First-principles data

## Ge5C7 (Cm, no. 8), biaxial ε∥ = -1.5%, (010) plane
PBEsol results
density of states within about 0.4 eV of the Fermi level: 0.160 states/eV per atom
energy relative to the unstrained cell: 2.516 meV/atom
mean in-plane stress, positive in tension: -2.173 GPa

## W3ReSe8 (P-6m2, no. 187), uniaxially strained by +0.8% along [11-20]
PBE+D3(BJ) results
magnetic moment: 0.04 μB/atom

## AuSn (P63/mmc), on the lattice of PtSn
CHGNet 0.3.0 (machine-learned potential) results
remark: doubtful: it relaxed to a cell whose proportions differ from the given one's by over 8%
lowest optical phonon at the zone centre (negative if imaginary): 67.22 cm⁻¹

## B2 TiOs (Pm-3m)
PBEsol results
density: 13.79 g/cm³
mean distance to the nearest neighbour: 2.651 Å
lattice constant a: 3.061 Å
mean distance from the Ti site to its 8 nearest neighbours: 2.651 Å
measured: a = 3.081 Å (B2)

## VMoSi2 (Pmmm, no. 47)
PBE results
bulk modulus: 187 GPa

## L10 PdPt
BLYP results
remark: without LO-TO splitting
highest zone-center phonon: 172 cm-1

## TaHfC2 (P4/mmm, no. 123)
PBE results
remark: without LO-TO splitting
highest zone-center phonon: 628 cm-1

## RuCu2Al6 (I4/mmm)
MACE-MPA-0 (machine-learned potential) results
remark: without LO-TO splitting
highest zone-center phonon: 314 cm-1

## AgCoAl (I4mm, no. 107), biaxial ε∥ = +4.5%, (001) plane
PBE results
density of states within about 0.2 eV of the Fermi level: 0.516 states/eV per atom
energy relative to the unstrained cell: 25.04 meV/atom
mean in-plane stress, positive in tension: 6.037 GPa

## LaPt5 (P6/mmm, no. 191), uniaxially strained by +0.8% along [1-100]
PBEsol results
remark: doubtful
density of states within about 0.2 eV of the Fermi level: 0.726 states/eV per atom

## cubic LaAlO3 (Pm-3m, no. 221), (001) in-plane biaxial strain of +1.6%, no out-of-plane cell relaxation
r2SCAN+D4 results
electron effective mass: 0.55 m_e

## FeB-type MnB (Pnma, no. 62), at p = 3 GPa
PBEsol results
lattice constant a: 5.343 Å
lattice constant b: 2.953 Å
lattice constant c: 4.059 Å
density: 6.819 g/cm³
mean distance to the nearest neighbour: 1.963 Å
shortest distance from B to its first shell of neighbours: 1.794 Å
measured: MnB (Pnma): a = 5.539, b = 2.962, c = 4.127 Å (single crystal, 295 K, single-crystal X-ray diffraction, on the paper's own axes); MnB (Pnma) at ambient pressure: density = 6.2 g/cm³ (288 K)